Computed values

We ran DFT (PBEsol) on rhombohedral BVSi2 (R3m) and found that its V/N is 12.2 Å^3/atom.
When monoclinic GaAl2BAs4 (Cm) (at 2 GPa) is calculated with GFN1-xTB (tight binding) (remark: doubtful: it relaxed to a cell whose proportions differ from the given one's by over 8%), the V/N is 18.1 Å^3/atom.
We ran DFT (PBE) on a 2D sheet of InSbSeTe2 and found that its lowest zone-centre optic mode frequency (negative when imaginary) is 32.11 cm⁻¹.
We ran DFT-LDA on wurtzite SiGe (+1.2% biaxial strain in the (11-20) plane) and found that its V/N is 21.6 Å^3/atom.
When Ta3WVC5 (R3m) is calculated with r2SCAN meta-GGA, the average DOS within approximately ±0.2 eV of the Fermi level is 0.407 states/eV per atom.
We ran r2SCAN meta-GGA on Pt5InAs (P4/mmm) and found that its average DOS within approximately ±0.2 eV of the Fermi level is 0.160 states/eV per atom.
When tetragonal Pb2TiZrO6 (P4/mmm) is calculated with AM05 (remark: doubtful: it includes the strain energy of another functional's geometry), the formation energy per atom is -2.41 eV/atom.
When a 2D sheet of Sb2Te2Se (+1% biaxial strain in its plane) is calculated with DFT (PBEsol), the mean nearest-neighbour distance is 2.816 Å, the thickness t measured between outermost atomic centres is 6.548 Å, the shortest Se–neighbor distance in the first coordination shell is 2.620 Å and the longest center-to-vertex distance in the Se coordination polyhedron is 3.128 Å.
We ran DFT (PBEsol) on orthorhombic SbNbO4 (Cmmm) (at 12 GPa) and found that its V/N is 12.4 Å^3/atom. In experiments on SbNbO4 (Pna21) at ambient pressure, the volume is 13.47 Å³/atom (diffraction).
When simple cubic As is calculated with RPBE+D3 (remark: doubtful), the average DOS within approximately ±0.2 eV of the Fermi level is 0.411 states/eV per atom.
We ran DFT (PBE) on trigonal In3Al3N4P2 (P3m1) (at 6 GPa) and found that its average DOS within approximately ±0.4 eV of the Fermi level is 0.094 states/eV per atom.
We ran WC on rhombohedral ZnMn4O8 (R-3m) and found that its magnetization M is 0.88 μB/atom.
When monoclinic Zn4SeSTe2 (P2/m) is calculated with MACE-MPA-0 (machine-learned potential), the compression modulus is 61 GPa.
We ran PBEsol+D3 on cubic NaMgF3 (Pm-3m) and found that its V/N is 12.1 Å^3/atom. Experiment gives NaMgF3 (Pnma) a volume of 11.21 Å³/atom (200 K, diffraction).
We ran HSE06 hybrid DFT on orthorhombic Ca2Cr2O5 (Pbam) (+2% biaxial strain in the (001) plane, other dimensions held) (remark: not the ground state) and found that its largest local magnetic moment (spin contribution) is 2.844 μB.
We ran BLYP on hexagonal BiBr3 (P6_3/m) (remark: doubtful: it relaxed to a cell whose proportions differ from the given one's by over 8%) and found that its calculated bandgap is 2.76 eV.
When SnWTe4 (P-6m2) is calculated with PBE+rVV10L, the average DOS within approximately ±0.2 eV of the Fermi level is 0.379 states/eV per atom.
We ran DFT (PBE) on alpha-cristobalite GeO2 (P4_12_12) (-0.8% biaxial strain in the (001) plane) and found that its elastic strain energy is 0.413 meV/atom and its average in-plane stress (tensile positive) is -0.337 GPa.
When La2ZnVO6 (P4/mmm) is calculated with DFT (PBEsol), the V/N is 11.7 Å^3/atom.
When tetragonal In2GaAlAs4 (I-4) is calculated with PET-OMat-S (machine-learned potential), the V/N is 26.4 Å^3/atom.
When cubic Ba2PbHfO6 (Fm-3m) is calculated with MACE-MPA-0 (machine-learned potential) (remark: without LO-TO splitting), the top zone-centre optical mode is 722 cm⁻¹.
We ran DFT (PBE) on GeSi13 (R3m) (-2% biaxial strain in the (0001) plane) and found that its electron effective mass is 0.28 mₑ.
When half-Heusler YNiSb is calculated with DFT-LDA, the V/N is 19.9 Å^3/atom. When it is measured, the volume is 20.96 Å³/atom (diffraction).
When CuPt-ordered InGaAs2 (+3.6% biaxial strain in the (0001) plane) is calculated with PET-OMat-S (machine-learned potential), the V/N is 28.3 Å^3/atom.